crystal; symmetry; system; theory; remark; result; measured
Cs4PtO4; C2/m, No. 12; +3% biaxial strain in the (001) plane; GGA-PBEsol; -; "density of states within about 0.2 eV of the Fermi energy 1.337 states/eV per atom; ΔE vs. the undeformed cell 8.164 meV per atom; mean in-plane normal stress in the tension-positive convention 1.757 GPa"; -
V5Se2; I4/mmm, No. 139; +3% shear strain between [100] and [001]; r²SCAN+D3(BJ); -; "density of states within about 0.2 eV of the Fermi energy 0.821 states/eV per atom; ΔE vs. the undeformed cell -0.147 meV per atom; τ 0.185 GPa"; -
V4CuNi3; Fmm2, No. 42; +1.5% biaxial strain in the (001) plane; r²SCAN; -; "density of states within about 0.2 eV of the Fermi energy 1.142 states/eV per atom; mean in-plane normal stress in the tension-positive convention 5.248 GPa"; -
Zr3S3Se2Te; P3m1, No. 156; -; sX-LDA; -; density of states within about 0.2 eV of the Fermi energy 0.182 states/eV per atom; -
CoTiN2; P3m1, No. 156; -; GGA-PBEsol; -; "density of states within about 0.2 eV of the Fermi energy 0.508 states/eV per atom; average Fermi velocity 3.042 10⁵ m/s; shear modulus (VRH average) 99.74 GPa; Young's modulus (Voigt–Reuss–Hill average) 265.7 GPa; elastic stiffness c11 429.1 GPa; elastic stiffness c12 186.7 GPa"; -
ZnGaSnBi3; Imm2, No. 44; +4.5% shear strain between [001] and [100]; HSE; -; "density of states within about 0.2 eV of the Fermi energy 0.076 states/eV per atom; ΔE vs. the undeformed cell 5.461 meV per atom; τ 1.142 GPa"; -
Y4AgAuZn2; Pmm2, No. 25; -; GGA-PBEsol; -; density of states within about 0.2 eV of the Fermi energy 0.767 states/eV per atom; -
NpP; P6_3/mmc, No. 194; -; AM05; -; "density of states within about 0.2 eV of the Fermi energy 2.411 states/eV per atom; average Fermi velocity 1.004 10⁵ m/s; spin polarization near the Fermi level 76.51 %; maximum site-projected spin moment 3.502 μ_B; E − E_rocksalt 181.3 meV per atom"; NpP (Fm-3m): ordered moment 2.2 μB (for Np)
FeCoAs; P-62m, No. 189; -; LDA; -; "density of states within about 0.2 eV of the Fermi energy 0.701 states/eV per atom; spin polarization near the Fermi level -73.95 %; maximum site-projected spin moment 1.871 μ_B"; -
In4AlN4As; I-4m2, No. 119; -; r²SCAN; -; density of states within about 0.2 eV of the Fermi energy 0.117 states/eV per atom; -
Y2Co2CIn2; C2/m; at 2.5 GPa; MGGAC; -; density of states within about 0.2 eV of the Fermi energy 0.563 states/eV per atom; -
AlBiS; Cmc2_1, No. 36; -2% biaxial strain in the (001) plane; r²SCAN; -; "density of states within about 0.2 eV of the Fermi energy 0.122 states/eV per atom; mean in-plane normal stress in the tension-positive convention -1.996 GPa"; -
HfTa; Pm-3m, No. 221; -2.25% biaxial strain in the (001) plane, other dimensions held; HSEsol; -; "density of states within about 0.2 eV of the Fermi energy 1.482 states/eV per atom; average Fermi velocity 5.147 10⁵ m/s; ΔE vs. the undeformed cell 17.46 meV per atom; mean in-plane normal stress in the tension-positive convention -7.759 GPa"; -
VTe2; P-6m2, No. 187; spins ferromagnetic; optPBE-vdW; -; "density of states within about 0.2 eV of the Fermi energy 0.207 states/eV per atom; spin polarization near the Fermi level -24.53 %; maximum site-projected spin moment 1.035 μ_B"; -
CdAsI; P2_1/m, No. 11; -1.5% biaxial strain in the (001) plane; r²SCAN+D3(BJ); -; "density of states within about 0.2 eV of the Fermi energy 0.167 states/eV per atom; ΔE vs. the undeformed cell 2.207 meV per atom; mean in-plane normal stress in the tension-positive convention -0.722 GPa"; -
Np2Pd2In; P4/mbm; -; GGA-PBEsol; not the ground state; "density of states within about 0.2 eV of the Fermi energy 3.415 states/eV per atom; spin polarization near the Fermi level 84.38 %; shear modulus (VRH average) 25.88 GPa; Young's modulus (Voigt–Reuss–Hill average) 71.79 GPa; elastic stiffness c11 134.8 GPa; elastic stiffness c12 77.56 GPa"; -